Calculated properties

Q: What does r2SCAN give for YScZnIn (P42/mmc)?
A: The E_form is -0.46 eV per atom.

Q: What does vdW-DF3-opt2 give for AgBiF4 (No. 123) (remark: doubtful: it includes the strain energy of another functional's geometry)?
A: The E_form is -2.01 eV per atom.

Q: What does r2SCAN give for FePt4Ni4 (No. 139)?
A: The E_form is -0.20 eV per atom.

Task: estimate the TM result for ordered Sc2Se0.5S1.5Te (No. 8) (remark: doubtful: it includes the strain energy of another functional's geometry).
Answer: E_form -1.65 eV per atom

Q: What does PBEsol give for V4Co5 (No. 139)?
A: The E_form is -0.18 eV per atom.

Q: What does LDA give for Mg4PbSe5 (Imm2) (remark: doubtful: it includes the strain energy of another functional's geometry)?
A: The E_form is -1.01 eV per atom.

Task: estimate the r2SCAN result for CsTlTe (No. 156).
Answer: E_form -0.80 eV per atom

Task: estimate the mBEEF result for VMo (No. 227) (remark: doubtful: it includes the strain energy of another functional's geometry).
Answer: E_form -0.12 eV per atom

Task: estimate the HSE06 result for SrAg2Zn (R3m) (remark: doubtful: it includes the strain energy of another functional's geometry).
Answer: E_form -0.17 eV per atom

Q: What does PBEsol give for HfW3N2 (P4mm)?
A: The E_form is -0.68 eV per atom.

Task: estimate the r2SCAN result for SnPb5SeTe2S3 (No. 6).
Answer: E_form -0.53 eV per atom

Task: estimate the AM05 result for FeCoNi8 (P4/m) (remark: doubtful: it includes the strain energy of another functional's geometry).
Answer: E_form -0.02 eV per atom

Task: estimate the rMS-RPBEl result for LaNiBi (F-43m) (remark: doubtful: it includes the strain energy of another functional's geometry).
Answer: E_form -0.72 eV per atom

Task: estimate the MACE-MPA-0 (machine-learned potential) result for Y6Bi2SbO6 (Fmmm).
Answer: E_form -2.77 eV per atom

Task: estimate the BEEF-vdW result for Hf4MnFe3 (P4/mmm) (remark: doubtful: it includes the strain energy of another functional's geometry).
Answer: E_form -0.28 eV per atom

Task: estimate the r2SCAN result for Y3Ru2Zn (No. 123).
Answer: E_form -0.39 eV per atom

Task: estimate the r2SCAN+D3(BJ) result for As3Se4 (R-3m).
Answer: E_form 0.01 eV per atom

Task: estimate the r2SCAN result for Cd4AlGa3As4S4 (R3m).
Answer: E_form -0.66 eV per atom

Task: estimate the r2SCAN+SOC result for Au3In5Sn (No. 44) (remark: doubtful: it includes the strain energy of another functional's geometry).
Answer: E_form -0.29 eV per atom

Task: estimate the r2SCAN+rVV10 result for hexagonal perovskite NaBa3Ru2O9 (remark: not the ground state; doubtful: it includes the strain energy of another functional's geometry).
Answer: E_form -2.18 eV per atom

Measurements on BaMoO4 (I41/a) find a formation enthalpy of -1550 kJ/mol (scheelite, tetragonal, powder, 298.15 K, solution calorimetry).
Q: What does r2SCAN give for scheelite-type barium molybdate?
A: The E_form is -2.76 eV per atom.

Q: What does PET-OMat-S (machine-learned potential) give for HfNiGe (No. 186)?
A: The E_form is -0.72 eV per atom.

Q: What does LDA give for CoNiCu4 (No. 8) (remark: doubtful: it includes the strain energy of another functional's geometry)?
A: The E_form is 0.11 eV per atom.

Task: estimate the HSE06 result for ordered Cu2SiSe2.5S0.5 (No. 8).
Answer: E_form -0.44 eV per atom